Simulation summary

At the CAM-B3LYP level, rhombohedral ordered In₀.₆Ga₀.₄As₀.₈Sb₀.₂ [R3m] shows a calculated energy gap of 1.32 eV.

According to DFT (PBEsol), monoclinic Fe₅Si [C2/m] has a unit-cell edge length a of 6.800 Å, a unit-cell parameter b of 3.925 Å, a lattice parameter c of 4.811 Å, a density ρ of 7.948 g/cm³, an avg. NN distance r_NN of 2.402 Å and a mean Si–neighbor distance (8 nearest neighbors) of 2.405 Å.

According to HSE06 hybrid DFT, hexagonal Au₃InSb [P-6m2] has a calculated energy gap of 0.00 eV.

According to HSE06 hybrid DFT, MgIr2In [Fm-3m] (remark: doubtful: it includes the strain energy of another functional's geometry) has an E_f of -0.39 eV per atom.

According to r2SCAN+D3(BJ)-ATM, cubic RaTiO₃ [Pm-3m] has a harmonic average of the effective mass of holes over crystal directions of 0.579 m0.

According to r2SCAN meta-GGA, hexagonal La₂Ni₂I [P-6m2] has a unit-cell edge length a of 4.123 Å, a lattice parameter c of 8.868 Å, a density ρ of 6.639 g/cm³ and an avg. NN distance r_NN of 2.860 Å. As measured, La2Ni2I (P-6m2) has a = 4.139, c = 8.814 Å (296 K, X-ray diffraction).

According to PET-OMAD-S (machine-learned potential), rhombohedral Hf₂WGa₃ [R-3m] (constrained to the Hf₂WAl₃ lattice) has a frequency of the lowest Γ-point optical mode (negative values denote imaginary frequencies) of 64.29 cm^-1.

According to DFT (PBEsol), orthorhombic ordered CuIn₀.₅Ga₀.₅SeS [Fmm2] (ε = -2.25% along [010], all other strain components zero) (remark: without LO-TO splitting) has a highest optical phonon frequency at Γ of 333 cm^-1.